formula	space group	method	remark	result	experimental value
beta-Ga2O3	C2/m	r²SCAN	-	incompressibility 182 GPa	bulk modulus = 182.6 GPa (single crystal, resonant ultrasound spectroscopy)
titanite (CaTiSiO₅)	C2/c	revTPSS	-	second-order elastic constant C33 236 GPa; second-order elastic constant C44 49.8 GPa; second-order elastic constant C66 65.6 GPa	-
tetragonal Na3PS4	P-421c	optB86b-vdW	-	E_f -0.95 eV atom⁻¹	-
ReSi	P2₁3	r2SCAN+rVV10	-	length of lattice vector a 4.759 Å	a = 4.775 Å (FeSi type)
Cs₂AgVS₄	Fddd	MS2	-	length of lattice vector a 5.804 Å; b-axis lattice constant 14.186 Å; lattice constant c 24.534 Å	a = 5.846, b = 13.943, c = 24.241 Å (on the paper's own axes)
skutterudite IrSb₃	-	HSE	-	calculated direct gap Eg^dir 0.74 eV	-
CsSbS2	P21/c	vdW-DF3-opt2	-	E_f -0.81 eV atom⁻¹	-
CaPtO₃	Cmcm	BEEF-vdW	-	second-order elastic constant C33 280 GPa; second-order elastic constant C44 58.8 GPa; second-order elastic constant C66 68.9 GPa	-
cubic RbBH₄	F4̄3m	vdW-DF-cx	-	shear modulus (isotropic average) 8.05 GPa; Young's modulus (isotropic average) 20.0 GPa; isotropic Poisson's ratio 0.241; second-order elastic constant C11 32.9 GPa; second-order elastic constant C12 2.9 GPa; second-order elastic constant C13 2.9 GPa	-
BaZnP2O7	P-1	r2SCAN+D4	-	atomic volume 12.9 Å3/atom	volume = 13.01 Å³/atom (diffraction)
orthorhombic Ba2SiO4	Pnma	HSE06+D3	-	length of lattice vector a 7.436 Å; b-axis lattice constant 5.725 Å; lattice constant c 10.125 Å	a = 7.513, b = 5.772, c = 10.225 Å (diffraction, on the paper's own axes)
CsOH	Cmc2₁	r2SCAN+D4	-	calculated direct gap Eg^dir 4.59 eV	-
GdN	Fm-3m	r²SCAN	-	cohesive energy 6.18 eV atom⁻¹	-
layered LiVO₂	R3̄m	r2SCAN+D4	-	length of lattice vector a 2.882 Å; lattice constant c 14.514 Å	a = 2.841, c = 14.75 Å (layered)
pyrochlore Y₂Ti₂O₇	-	r2SCAN0	the highest of several	zone-centre longitudinal optic mode frequency 767 cm⁻¹	-
zinc blende CdSe	F4̄3m	r2SCAN+rVV10	-	calculated bandgap energy 1.02 eV	band gap = 1.7 eV (sphalerite, 300 K, direct)